Ce2Mn3Cu9P7 (P-6): theory against experiment

Volume
- calculated, DFT (r2SCAN): 14.61 Å³/atom
- expt.: 14.88 Å³/atom (173 K, diffraction)